First-principles data

* tetragonal Ba2 O6 Pb1 Zr1 (P4/mmm, No. 123), -1% equibiaxial strain in (110): DFT (PBE) V/N 15.4 Å³/atom
* orthorhombic Al1 B1 Ga2 P4 (Pmm2, No. 25): r2SCAN+D3(BJ) V/N 21.6 Å³/atom
* cubic Pb1 Sn1 (Fm-3m, No. 225): DFT (PBE) V/N 31.7 Å³/atom
* B2 YZn (Pm-3m, No. 221): PET-MAD-S 1.6 (machine-learned potential) V/N 22.7 Å³/atom [measured: volume = 22.90 Å³/atom (diffraction)]
* monoclinic Ge1 O8 Si3 (C2/m, No. 12): PET-OMat-S (machine-learned potential) V/N 8.4 Å³/atom
* cubic Cs2 Ge1 I6 (Fm-3m, No. 225), uniaxial strain ε = -2.4% along [110]: SevenNet-0 (machine-learned potential) V/N 45.1 Å³/atom
* wurtzite LiF: DFT (PBEsol) V/N 10.0 Å³/atom [measured: LiF (Fm-3m): volume = 8.17 Å³/atom (diffraction)]
* orthorhombic N2 O1 Si2 (Cmc2_1, No. 36), -3.6% equibiaxial strain in (010): PET-OMAD-S+D3(BJ) (machine-learned potential) V/N 11.1 Å³/atom [measured: unstrained N2 O1 Si2 (Cmc21): volume = 11.82 Å³/atom (diffraction)]
* ferroelectric NaNO2, uniaxial strain ε = +1.6% along [001]: MACE-MPA-0+D3(BJ) (machine-learned potential) V/N 13.5 Å³/atom [measured: unstrained NaNO2 (Imm2): volume = 13.83 Å³/atom (diffraction)]
* tetragonal Co1 F3 K1 (P4/mmm, No. 123): DFT (PBEsol) V/N 13.0 Å³/atom [measured: Co1 F3 K1 (Pm-3m): volume = 13.49 Å³/atom (diffraction)]
* monoclinic Hf1 N4 Ti2 Zr1 (Cm, No. 8), uniaxial strain ε = +3% along [010]: DFT (PBEsol) V/N 10.7 Å³/atom
* NiFe2Co (P-6m2): MEAM (force field) V/N 11.4 Å³/atom